Crystal	Space group	Case	Functional	Calculated smallest direct gap [eV]	experiment
C4O4Os	Ibam, orthorhombic	-	HSE	3.267	-
fluorite-type SrCl2	Fm-3m	-1.6% uniaxial strain along [110]	evGW0@r2SCAN	8.585	unstrained SrCl2 (Fm-3m): band gap 7.5 eV (Cl K and L2)
magnesium selenate (MgSeO4)	Pmn21, orthorhombic	-	BLYP	3.642	-
BaN2Ti	P4/nmm, tetragonal	on the lattice of BaHfN2	DD-r2SCANH	2.096	-